Simulation summary

[HSE06+BSE] RbCl (space group P63/mmc): binding energy Eb of the lowest-energy direct exciton = 1.025 eV, EX (lowest bright state) = 4.764 eV, refractive index at λ = 589 nm from the Bethe–Salpeter equation = 1.705; vs lab value: RbCl (Fm-3m): refractive index = 1.494 (powder, at 589 nm, grain immersion in white light)
[G0W0+BSE] BrCl2P (space group No. 1), cell parameters taken from AsCl2Br: binding energy Eb of the lowest-energy direct exciton = 0.995 eV, EX (lowest bright state) = 3.547 eV, refractive index at λ = 589 nm from the Bethe–Salpeter equation = 1.973